Calculated properties

Q: What does DFT-r2SCAN give for the (100) surface of Al5P4Sb in I-4 (13.3 Å film)?
A: The E_vac − E_VBM is 5.1 eV.

Task: estimate the BEEF-vdW result for the (001) face of lanthanum chromium oxide La2CrO6 in C2/c, no. 15 (8.0 Å film).
Answer: E_vac − E_VBM 5.5 eV

Q: What does MS1 give for a sheet of ScSb5Se3Te6 in Cm, no. 8 (2 layers) (remark: doubtful)?
A: The E_vac − E_VBM is 5.1 eV.

Q: What does DFT (LDA) give for the (100) face of CsSbF4 in C2, no. 5 (15.1 Å film)?
A: The E_vac − E_VBM is 6.9 eV.

Q: What does mTASK give for the (100) face of magnesium mercury zinc sulfide MgHgZnS3 in Imm2, no. 44 (7.9 Å film)?
A: The E_vac − E_VBM is 5.9 eV.

Task: estimate the N12 result for a (010) film of Cs2HOCl (about 9 Å thick (on the ordered crystal's own axes), with K for the outermost Cs).
Answer: E_vac − E_VBM 4.8 eV

Q: What does DFT-r2SCAN give for the (110) face of Ba2CaSeO6 in Fm-3m, no. 225 (5.8 Å film)?
A: The E_vac − E_VBM is 4.9 eV.

Task: estimate the HSE12 result for the (11-20) face of LiYPo2 in R-3m, no. 166 (13.1 Å film).
Answer: E_vac − E_VBM 5.2 eV

Task: estimate the LAK result for the (010) face of γ-CsPbI3 (9.5 Å film).
Answer: E_vac − E_VBM 5.9 eV
As measured, CsPbI3 (orthorhombic perovskite, Pnma) has an ionisation energy of 6.25 eV (film, UPS with fitted band onset).

Q: What does r2SCAN+rVV10 give for a sheet of Hf2Pt3S7Se3 in Cm, no. 8 (1 layer)?
A: The E_vac − E_VBM is 5.8 eV.

Q: What does DFT-r2SCAN give for the (11-20) face of Mg2SeTe in R-3m, no. 166 (8.0 Å film)?
A: The E_vac − E_VBM is 5.2 eV.

Q: What does HISS give for the (11-20) surface of NaTl2CrCl6 in P-3m1 (10.3 Å film)?
A: The E_vac − E_VBM is 8.2 eV.

Task: estimate the HSE12s result for a sheet of Nb3SBr7 in P3m1 (2 layers) (remark: doubtful).
Answer: E_vac − E_VBM 6.6 eV

Task: estimate the DFT-PBEsol result for a (100) film of Mg2TaN3 (about 10 Å thick ({11-20} on the underlying hexagonal axes), with Ca for the outermost Mg).
Answer: E_vac − E_VBM 3.0 eV

Q: What does HISS+SOC give for the (100) face of CdHg2SeTe2 in Cmc2_1, no. 36 (13.5 Å film)?
A: The E_vac − E_VBM is 5.7 eV.

Q: What does HISS give for the (001) face of scandium gallium oxide ScGaO3 in C2/c, no. 15 (7.9 Å film)?
A: The E_vac − E_VBM is 7.9 eV.

Q: What does PBEsol+D3(BJ) give for the (110) surface of In2S3 in Imm2 (11.2 Å film)?
A: The E_vac − E_VBM is 6.5 eV.

Q: What does r2SCAN+rVV10 give for the (110) face of barium niobium oxide Ba2Nb2O7 in C2/m, no. 12 (6.2 Å film)?
A: The E_vac − E_VBM is 6.2 eV.

Task: estimate the HISS+SOC result for the (110) face of InGaNAs in Pmc2_1, no. 26 (13.2 Å film).
Answer: E_vac − E_VBM 5.8 eV

Q: What does DFT-HSE06 give for a sheet of 2H-WTe2 in P63/mmc (3 layers)?
A: The E_vac − E_VBM is 4.9 eV.

Task: estimate the HISS result for the (010) face of CuSbS in Pnma, no. 62 (5.9 Å film).
Answer: E_vac − E_VBM 5.6 eV

Task: estimate the DFT (LDA) result for the (010) face of Bi3AsSe3 in P2_1/m, no. 11 (6.3 Å film).
Answer: E_vac − E_VBM 4.7 eV

Q: What does vdW-DF2 give for the (100) face of magnesium lead selenide Mg3Pb4Se7 in C2/m, no. 12 (8.3 Å film)?
A: The E_vac − E_VBM is 5.1 eV.

Q: What does DFT-r2SCAN give for the (100) face of Rb5Cl4I in C2/m, no. 12 (13.6 Å film)?
A: The E_vac − E_VBM is 4.7 eV.